DFT-r2SCAN gives rhombohedral Sc₄In₃N₇ (R3m) (ε = -4.5% along [0001], all other strain components zero) a mean distance to the closest neighbouring atom of 2.239 Å, a shortest center-to-vertex distance in the Sc coordination polyhedron of 2.214 Å and a first-shell Sc bond distance (max.) of 2.244 Å.

DFT-HSE06 predicts that rhombohedral CaB₂SiO₆ (R3̄) has a calculated bandgap of 7.9 eV.

DFT (LDA) gives orthorhombic AgSn₅ (Cmmm) a density of states within about 0.2 eV of the Fermi energy of 0.489 states/eV per atom.

rVV10 gives Ge3O4 (P21/c) (+1.5% uniaxial strain along [001], other dimensions held) a calculated minimum direct band gap of 2.866 eV.

HSEsol gives tetragonal Ca₃SnSe₄ (P4/mmm) a calculated bandgap of 0.6 eV.

DFT-PBEsol predicts that tetragonal Cu₂CaSiS₄ (I4̄2m) has a formation enthalpy of -0.9 eV atom⁻¹.

DFT-r2SCAN gives trigonal MgCd₅S₆ (P3m1) a lowest zone-center optical phonon frequency (negative if imaginary) of 27.05 cm^-1, a mean phonon thermal conductivity κ_ph at a temperature of 300 K of 9.694 W m⁻¹ K⁻¹, an in-plane (⊥ c) lattice thermal conductivity at room temperature of 11.01 W m⁻¹ K⁻¹ and an average lattice thermal conductivity of the isotopically pure crystal at room temperature of 10.09 W m⁻¹ K⁻¹.

PET-OMAD-S (machine-learned potential) gives cubic CdO (Fm3̄m) (+1.6% equibiaxial strain in (001)) a lowest zone-center optical phonon frequency (negative if imaginary) of 218.3 cm^-1.

DFT (LDA) predicts that monoclinic ordered Cs₀.₅Rb₀.₅NaCdO₂ (Cm) has a formation enthalpy of -1.3 eV atom⁻¹.

DFT-PBEsol predicts that NbRhAg2 (P4/mmm) (on the lattice of NbRhCo2) has a C44 of 254.1 GPa.

PET-OMAD-S (machine-learned potential) predicts that orthorhombic BaCaPbBi (Pmmm) has an atomic volume of 33 Å^3/atom.

r2SCAN0 predicts that tetragonal AgAlS₂ (P4₂/m) (using the AgAlSe₂ cell parameters) has a calculated minimum direct band gap of 5.027 eV. Measurements on AgAlS2 (I-42d) find a band gap of 3.19 eV (the energy of the direct band-edge exciton, at 300 K, by thermoreflectance spectroscopy, on a single crystal).

DFT-r2SCAN predicts that tetragonal Hf₂Al (I4/mmm) has a formation enthalpy of -0.3 eV atom⁻¹.

r2SCAN+D3(BJ) predicts that 1T-CaI₂ has a Γ-point frequency of the computational cell's topmost phonon branch of 207.6 cm^-1.

DFT-r2SCAN gives rhombohedral Sr₄MgSe₅ (R3̄m) a m_e* of 0.42 m_0.

PET-OMat-S (machine-learned potential) gives LaAuGa6 (P4/mmm) (-1% biaxial strain in the (100) plane) a lowest zone-center optical phonon frequency (negative if imaginary) of 42.40 cm^-1.